DFT results

[HSEsol] hcp Ru (space group P63/mmc): calculated energy gap = 0.00 eV; vs measured: band gap 0 eV (a metal, no gap)
[DFT-PBEsol] NaLi2CrO4 (space group I-42m): magnetization M = 0.12 Bohr magnetons per atom